Calculations on Mo1 Si1 (space group P4/nmm) (on the lattice of MoAl) with r2SCAN-L yield an average DOS within approximately ±0.2 eV of the Fermi level of 0.349 states/eV per atom and an average electron speed at the Fermi level of 3.727 10⁵ m/s.
Calculations on Al2 B6 N5 P3 (space group P3m1) (-1.5% biaxial strain in the (0001) plane) with r²SCAN yield a lattice parameter a of 2.909 Å, a lattice parameter c of 19.77 Å, a ρ of 3.230 g/cm3, an average distance from each atom to its closest neighbor of 1.699 Å, a d_min(N–first shell) of 1.560 Å and a first-shell N bond distance (max.) of 1.875 Å.
Calculations on CoNi3Cu2 (space group P3m1) with HSEsol yield a mean atomic volume of 10.9 Å^3/atom.
Calculations on Ir1 Nb2 Ru5 (space group Amm2) (on the lattice of V2Ru5Ir) with GGA-PBEsol yield a calculated energy gap of 0.00 eV.
With GGA-PBEsol, we obtain for Hf3TiN3 (space group R3m) (remark: without LO-TO splitting) a maximum zone-center phonon frequency (no LO-TO splitting) of 583 cm⁻¹.
With r2SCAN+D3(BJ), we obtain for Pt1 S2 Se1 Sn1 Te1 (space group C2/m) a ΔEf of -0.48 eV/atom.
With LAK, we obtain for Hg1 S1 Se1 Zn1 (space group P3m1) (+3% biaxial strain in the (0001) plane) a calculated energy gap of 0.60 eV.
With r²SCAN, we obtain for Al1 Re1 Si1 (space group I4mm) a lattice parameter a of 3.175 Å, a lattice parameter c of 8.017 Å, a ρ of 9.914 g/cm3 and an average distance from each atom to its closest neighbor of 2.575 Å.
Calculations on Cd4BeS4Se (space group R3m) with HSE yield a mean atomic volume of 23.9 Å^3/atom.
In the lab, Cd1 Te1 (F-43m) shows an electronic permittivity of 7.13 and a refractive index of 2.6724 (at 10000 nm, 300 K). Calculations on Cd1 Te1 (space group P4_2/mnm) with SOGGA11 yield a direction-averaged optical dielectric constant of 6.031 and a n_avg (long-wavelength limit, mean over directions) of 2.456.
With HSE06+BSE, we obtain for BeZn3S4 (space group P-43m) a BSE refractive index at 589 nm of 2.548.
Experimentally, SrTiO3 (Pm-3m) has a refractive index of 2.41 (visible light). Calculations on cubic SrTiO3 (space group Pm-3m) with HSE06+BSE yield a BSE refractive index at 589 nm of 2.521.
Calculations on Ag1 F6 Ga1 Sn1 (space group P312) (-2% biaxial strain in the (11-20) plane) with HSE03 yield a calculated energy gap of 3.92 eV.
With r2SCAN+rVV10, we obtain for Br6 Sr1 Th1 (space group C2/m) (remark: doubtful: it includes the strain energy of another functional's geometry) a ΔEf of -2.31 eV/atom.
With GFN1-xTB (tight binding), we obtain for Al4 As3 N1 (space group Amm2) (+2% biaxial strain in the (010) plane) (remark: doubtful: it relaxed to a cell whose proportions differ from the given one's by over 8%; without LO-TO splitting) a maximum zone-center phonon frequency (no LO-TO splitting) of 457 cm⁻¹.
Calculations on Al2 Cd1 O4 (space group Pnma) with HSE06+BSE yield a BSE refractive index at 589 nm of 2.010.
Calculations on Ag4 Al1 Ga3 Sc4 (space group Imm2) with GGA-PBEsol (remark: doubtful: the cell and its end members may not have kept one structure) yield a ΔH_mix relative to ScAgGa (P-6m2) and ScAgAl (P-6m2) of -1.210 meV atom⁻¹.
Calculations on Ba1 N4 Sr1 Ti2 (space group P4mm) with HSE yield a calculated energy gap of 1.81 eV.
With GGA-PBEsol, we obtain for PtSi3C3Sn (space group Pm) a bulk elastic modulus of 160 GPa.
With LDA, we obtain for Sr4Sb2O (space group I4mm) (remark: doubtful) a mean atomic volume of 28.7 Å^3/atom.
With SCAN, we obtain for Au1 Ta1 Ti1 (space group P4/nmm) a ΔEf of -0.41 eV/atom.
Calculations on O1 Sn1 (space group Pmn2_1) (+2.25% shear strain between [100] and [010]) with LDA yield a strain energy of 0.201 meV atom⁻¹ and a shear stress τ of 0.157 GPa.
When Be1 O1 (bromellite, P63mc) is measured, the highest zone-centre phonon is 1097 cm⁻¹ (Raman). With GGA-PBEsol, we obtain for Be1 O1 (space group Pm-3n) (remark: without LO-TO splitting) a maximum zone-center phonon frequency (no LO-TO splitting) of 1020 cm⁻¹.
With GGA-PBEsol, we obtain for Mg2 Pb1 S2 Se2 Sn1 (space group Cm) (+1% uniaxial strain along [001]) a calculated Eg^dir of 1.089 eV.